| formula | space group | method | remark | result | experiment |
|---|---|---|---|---|---|
| HoFeO3 perovskite | - | HSE06+D3 | 4f levels left out | computed E_g^dir 3.63 eV | optical gap = 2.07 eV (taking the gap as direct, at room temperature, from a Tauc plot of absorbance, on a polycrystal) |
| Ca4GdO(BO3)3 | Cm, No. 8 | HSE06 hybrid DFT | of the electrons alone, at long wavelengths | optical index n 1.70; birefringence magnitude 0.0352 | size of the birefringence = 0.033 (single crystal, at 1064 nm) |